First-principles data

crystal	symmetry	case	functional	remark	result	experimental value
La2ZnO2Te2	P42/nmc	-	HSE	-	calculated direct band gap 2.73 eV; calculated fundamental gap including spin–orbit effects 2.23 eV	-
rhombohedral zinc orthoperiodate	R3	-	r²SCAN	-	E_f -0.99 eV per atom	-
rhombohedral RuBO₃	R3̄c	-	r²SCAN	-	calculated direct band gap 0.69 eV	-
(011̄2) trigonal Ni₂In₂Ge surface	P3̄m1	spin-paired calculation	r²SCAN	-	work function 4.46 eV	-
ScTa3N4	P-3m1	(10-11) surface	r²SCAN	-	work function 3.11 eV	-
rhombohedral K₇LiPb₈O₁₂	R3	-	r²SCAN	-	volume per atom 20.7 Å³ per atom	-
orthorhombic KAgCuNbSe₄	Ama2	-	r²SCAN+rVV10	-	E_f -0.79 eV per atom	-
monoclinic Ca₄Ta₂O₉	P2₁/c	-	r²SCAN	-	magnetization M 0.00 μ_B/atom	-
orthorhombic CuHgTeBr	Pmma	-	r²SCAN	-	magnetization M 0.00 μ_B/atom	-
trigonal Li₁₃ScHf₅N₁₂	P31m	-	HSE	-	calculated VBM–CBM gap 2.49 eV	-
monoclinic Bi₂GeTeO₈	C2	-	r²SCAN	-	E_f -1.36 eV per atom	-
HfCo3	Pm-3m	-	r²SCAN	-	theoretical density 11.61 g/cc; formation energy ΔE_cp relative to the most competing phases 156 meV per atom; E_coh 5.22 eV per atom; DOS at E_F 1.04 per eV per atom	-
tetragonal Mg₁₂O₁₁	P4/mmm	-	r²SCAN	-	magnetization M 0.00 μ_B/atom	-
Y2Bi12HfRuO24	R-3	-	r²SCAN	-	E_f -1.71 eV per atom	-
tetragonal Mg₁₅Ni₁₆PdO₃₂	I4/mmm	-	r²SCAN+U	-	E_f -2.05 eV per atom	-
rhombohedral Bi₁₃Te₁₂Se₄Cl₈	R3̄m	-	r²SCAN+rVV10	-	shear modulus G 13 GPa; Young's modulus E 32 GPa	-
monoclinic Mg₂Al₄B₂O₁₁	C2/c	-	r²SCAN	-	E_f -2.95 eV per atom	-
(011̄8) rhombohedral Cs₄Mg₃GeI₁₂ surface	R3̄m	-	r²SCAN+rVV10	perhaps lowered by a distortion	surface energy σ 0.25 J/m²	-
NaSbN2	Pna21	-	r²SCAN+rVV10	-	bulk modulus 74 GPa	-
Nb2O5	Pnma	-	r²SCAN	-	magnetization M 0.00 μ_B/atom	-
thortveitite-type Mg2As2O7	C2/m	-	HSE	-	volume per atom 11.8 Å³ per atom	volume = 11.77 Å³/atom (diffraction)
orthorhombic Cu₂Al₂Te₃Se	P222₁	-	HSE	-	calculated direct band gap 2.08 eV; theoretical density 5.10 g/cc; formation energy ΔE_cp relative to the most competing phases 13 meV per atom	-
orthorhombic FeNi₂Pd₃	Cmmm	-	r²SCAN	-	volume per atom 13.1 Å³ per atom	-
cubic tantalum(V) oxide	Fm3̄m	-	HSEsol	-	magnetization M 0.00 μ_B/atom	-